formula  symmetry  case  functional  remark  result  measured
SrPbO3  P3m1, No. 156  -  GGA-PBE  -  volume 15.4 Å³/atom  SrPbO3 (Pnma): volume 14.54 Å³/atom (diffraction)
TiNbCo6  P4/mmm, No. 123  -  GGA-PBE  -  density 8.655 g/cm³; mean distance to the nearest neighbour 2.543 Å; lattice constant a 3.622 Å; lattice constant c 7.231 Å; mean distance from the Nb site to its 12 nearest neighbours 2.574 Å  -
Pt2ZnAg  P4/mmm  -3% biaxial strain in the (001) plane, other dimensions held  GGA-PBEsol  without LO-TO splitting  highest zone-center phonon 239 cm-1  -
Au2Bi2PNCl2  R3m, No. 160  at 4.5 GPa  rVV10  -  density of states within about 0.2 eV of the Fermi level 0.299 states/eV per atom  -
tungstenite (WS2)  P63/mmc, No. 194  -  r²SCAN  -  theoretical smallest direct gap 1.929 eV  smallest direct gap 1.97 eV (roughly, as the A exciton's energy, at an unstated temperature, by spectroscopic ellipsometry, on exfoliated multilayer flakes)
Li2ScTaCo4  R-3m, No. 166  -  MACE-MPA-0 (machine-learned potential)  -  shear modulus (Hill average) 52.85 GPa; Young's modulus (Hill average) 140.0 GPa; elastic constant C11 218.9 GPa; elastic constant C12 98.23 GPa; elastic constant C13 83.59 GPa; elastic constant C33 229.6 GPa  -
Mo2Fe  Fmmm, No. 69  ε_[001] = +1%, uniaxial  EAM (force field)  -  energy relative to the unstrained cell 1.134 meV/atom; uniaxial stress, positive in tension 2.531 GPa  -
KBiZr2O6  I-42m, No. 121  -  r²SCAN  -  volume 13.7 Å³/atom  -
Al4P2AsSb  Cm, No. 8  -  PET-OMat-S (machine-learned potential)  -  bulk modulus 68 GPa  -
InGaS3  P63/mmc, No. 194  -  r²SCAN  -  formation energy -0.65 eV/atom  -
ScSbSeTe2  -  2D slab, isotropic in-plane strain of -1.2%  GGA-PBEsol  doubtful  ionization potential 5.64 eV  -
Zn3CdS3Se  Amm2  -  PET-MAD-S 1.6 (machine-learned potential)  -  formation energy -0.90 eV/atom  -
TiS  P63/mmc, No. 194  ε_[0001] = +1%, uniaxial  GGA-PBE  -  lattice constant a 3.248 Å; lattice constant c 6.529 Å; density 4.451 g/cm³; mean distance to the nearest neighbour 2.486 Å; shortest distance from Ti to its first shell of neighbours 2.486 Å; longest distance from Ti to its first shell of neighbours 2.486 Å  unstrained TiS (NiAs type, P63/mmc): a = 3.299, c = 6.38 Å (298 K); unstrained TiS (P63/mmc): density 4.57 g/cm³ (x-ray)
CdHgZn2S4  P3m1, No. 156  -  MACE-MPA-0 (machine-learned potential)  -  bulk modulus 56 GPa  -
Sb4S3Te3  C2/m, No. 12  -  PBE+D3(BJ)  -  formation energy -0.19 eV/atom  -
ZnTe  F-43m  +0.75% biaxial strain in the (001) plane  GGA-PBE  -  energy relative to the unstrained cell 0.617 meV/atom; mean in-plane stress, positive in tension 0.469 GPa  -